Calculated properties

compound	symmetry	case	functional	mean atomic volume [Å³ per atom]	experiment
Cs2Se	P63/mmc	at 1 GPa	PET-OMAD-S (machine-learned potential)	37	-
PdAuSn8	C222	+1.6% uniaxial strain along [010]	DFT (PBEsol)	24	-
Mg2Zn3S4Se	R3m	+1.5% biaxial strain in the (0001) plane	DFT (PBEsol)	22	-
potassium bismuth hafnium oxide KBiHf2O6	Amm2	-	PW91	14	-
AsGaInP	R3m	-	DFT (PBE)	25	-
intermetallic Co2Ni3Cu2	Cm	+0.8% axial strain in the [001] direction	PET-OMat-S (machine-learned potential)	11	-
cubic perovskite yttrium orthoaluminate	-	P = 5 GPa	DFT (PBEsol)	10	YAlO3 (P63/mmc) at ambient pressure: volume = 12.34 Å³/atom (diffraction)
AlAsGaSb	P3m1	-	SevenNet-l3i5 (machine-learned potential)	26	-
silver zinc indium selenide AgZn2InSe4	I-42m	P = 0.5 GPa	DFT (PBE)	26	-
Zn7S4Se3	R3m	-	PBEsol+D3(BJ)	20	-
calcium cobalt titanium oxide CaCo2TiO6	R32	-	DFT (PBEsol)	9	-
ZrPtS4	P-3m1	-	rev-vdW-DF2	20	-
4H-silicon carbide	-	biaxially strained by +1% in the (11-20) plane	MACE-MPA-0 (machine-learned potential)	11	unstrained SiC (R3m): volume = 10.35 Å³/atom (diffraction)
barium zirconium titanium oxide Ba2ZrTiO6	P4mm	-	MACE-MPA-0+D3(BJ) (machine-learned potential)	14	-
SnGeSi2O8	P3	-	DFT (PBE)	18	-
ordered Cd0.5Zn0.5Te	Cm	-	Stillinger-Weber (force field)	31	-
sodium niobium sulfide NaNbS2	P63/mmc	-	DFT (PBE)	18	volume = 17.81 Å³/atom (diffraction)
Ge2SbPO	Cm	-0.75% biaxial strain in the (100) plane	DFT (PBEsol)	22	-
Ga2Se3TeTl2	P3m1	+1.2% axial strain in the [11-20] direction	PET-MAD-S 1.6+D3(BJ) (machine-learned potential)	29	-
ruthenium cobalt silicide RuCo2Si6	P-3m1	biaxially strained by +1% in the (11-20) plane	r2SCAN meta-GGA	13	-
magnesium aluminum zirconium oxide MgAl2ZrO6	Pmma	33% unlike-species pairs, Pmma ordering	rigid-ion Morse (force field)	10	-
Na2InGa	F-43m	-	SevenNet-l3i5 (machine-learned potential)	24	-
ZrHfSiGe	Pmm2	-	DFT-LDA	18	-
intermetallic In5Bi3	I4/mcm	P = 1 GPa	PET-OMat-S (machine-learned potential)	29	-